Calculated properties

formula	space group	system	functional	remark	result	measured
NaCuZrTe<sub>3</sub>	Pnma, #62	(100) surface, 7.4-Å-thick slab	HSE06	-	calculated smallest direct gap 0.590 eV	-
AgF<sub>2</sub>H	R-3m, #166	(11-20) surface, 3.7-Å-thick slab	HSE06@PBE	-	calculated smallest direct gap 4.542 eV	-
K<sub>2</sub>AuAgO<sub>4</sub>	Amm2, #38	(010) surface, 6.4-Å-thick slab	HSEsol	-	calculated smallest direct gap 2.005 eV	-
ScCuSnSe2Te	Cmcm	(010) surface, 13.4 Å film	HSE06	-	calculated smallest direct gap 0.549 eV	-
Al<sub>2</sub>BP<sub>3</sub>	Imm2, #44	(100) surface, 9.0-Å-thick slab	HSE12s	-	calculated smallest direct gap 1.732 eV	-
Sr<sub>2</sub>CaI<sub>6</sub>	C2/m, #12	free-standing 2D crystal, layer count 2	HSE06+D3	-	calculated smallest direct gap 5.045 eV	-
disodium cyanamide	C2/m, #12	(100) surface, 11.8-Å-thick slab	HSE06	-	calculated smallest direct gap 3.627 eV	-
BaPdCl4	Pbcn	(010) surface, 12.4 Å film	r2SCAN	-	calculated smallest direct gap 1.633 eV	-
ordered Ge<sub>0.75</sub>Si<sub>0.25</sub>	P2<sub>1</sub>/m, #11	(110) surface, slab thickness 10.1 Å, H-passivated	HSE06	-	calculated smallest direct gap 1.994 eV; surface energy relative to the bulk and H2 molecules 0.344 J/m²	-
Cu<sub>2</sub>SiSeTe<sub>2</sub>	Cmc2<sub>1</sub>, #36	(100) surface, 12.2-Å-thick slab	HSE06	-	calculated smallest direct gap 1.592 eV	-
CaSn<sub>2</sub>S<sub>5</sub>	Pmmn, #59	free-standing 2D crystal, 1L	HSE06+D3(BJ)	-	calculated smallest direct gap 2.390 eV; hole mass (harmonic mean over directions) 0.645 m_e	-
K<sub>5</sub>HBr<sub>4</sub>	I4/mmm, #139	-	HSE06	-	calculated smallest direct gap 4.691 eV	-
chalcopyrite copper gallium telluride	I-42d, #122	(110) surface, 6.4-Å-thick slab	LDA	-	calculated smallest direct gap 0.615 eV	bulk CuGaTe2 (chalcopyrite, I-42d): band gap 1.23 eV
calcium pyrotantalate	C2/m, #12	(110) surface, 16.3-Å-thick slab	HSE12+SOC	-	calculated smallest direct gap 6.150 eV	-
scheelite-type calcium molybdate	-	(001) surface, 11.3-Å-thick slab	HSE06	-	calculated smallest direct gap 4.787 eV	bulk CaMoO4 (tetragonal scheelite, I41/a): band gap 4.5 eV (single crystal, optical absorption)
TeSe2	R-3m	sheet, 5 layers	rVV10	doubtful: the gap is so narrow that the bands may be crossed or inverted	calculated smallest direct gap 0.245 eV	-
ordered Hg<sub>0.4</sub>Zn<sub>0.6</sub>Te	R3m, #160	(11-20) surface, 8.8-Å-thick slab	HSE06	-	calculated smallest direct gap 1.918 eV	-
MgZn<sub>4</sub>S<sub>4</sub>Te	R3m, #160	(11-20) surface, 3.9-Å-thick slab	HSE06	-	calculated smallest direct gap 3.851 eV	-
Cs<sub>2</sub>PbSbH	P2<sub>1</sub>/m, #11	-	PBEsol	-	calculated smallest direct gap 0.261 eV	-
SrGeOSe2	P212121	-	HISS	-	calculated smallest direct gap 3.990 eV; hole mass (harmonic mean over directions) 0.849 m_e	band gap 3.16 eV (UV-vis diffuse reflectance)
SrIn<sub>2</sub>SnO<sub>6</sub>	R-3, #148	(11-20) surface, 8.3-Å-thick slab	HSE06	-	calculated smallest direct gap 3.305 eV	-
(100) BeAg2SnS4 surface	No. 82	5.6 Å film	HSE06	-	calculated smallest direct gap 2.970 eV	-
InSbSe	Pm, #6	-	HISS	-	calculated smallest direct gap 1.945 eV; hole mass (harmonic mean over directions) 0.862 m_e	-
MgZn<sub>2</sub>Se<sub>2</sub>Te	Cm, #8	(010) surface, 8.3-Å-thick slab	LDA	-	calculated smallest direct gap 1.956 eV	-